According to r2SCAN meta-GGA, CoFeP (space group F4̄3m, No. 216) has a B_0 of 178 GPa.
At the r2SCAN meta-GGA level, Ga₃U₂Zn (space group P6₃/mmc, No. 194) shows a B_0 of 89 GPa.
According to r2SCAN meta-GGA, Cu₈Mg₃O₁₆ (space group P4̄, No. 81) has a B_0 of 103 GPa.
At the r2SCAN meta-GGA level, BeCr₂NiO₅ (space group Pbam, No. 55) shows a B_0 of 208 GPa.
According to DFT (PBEsol), Ni23P6 (space group Fm-3m) has a B_0 of 214 GPa.
According to DFT (PBEsol), CoGeNb (space group P4/nmm, No. 129) has a B_0 of 212 GPa.
According to r2SCAN meta-GGA, Ni₆SnZn (space group P6̄m2, No. 187) has a B_0 of 184 GPa.
At the r²SCAN+U level, A-type Ce₂O₃ shows a B_0 of 126 GPa. Measurements on it find a bulk modulus of 107 GPa (hexagonal A-type, powder, 300 K, angle-dispersive X-ray diffraction in diamond anvil cell).
At the r2SCAN meta-GGA level, Mn2Cu (space group Immm) shows a B_0 of 99 GPa.
According to r2SCAN meta-GGA, AgNiPd₃Se₄ (space group P2₁, No. 4) has a B_0 of 83 GPa.
At the r2SCAN meta-GGA level, SiW (space group P4/nmm, No. 129) shows a B_0 of 257 GPa.
According to r2SCAN meta-GGA, F₂OSi (space group Ama2, No. 40) has a B_0 of 21 GPa.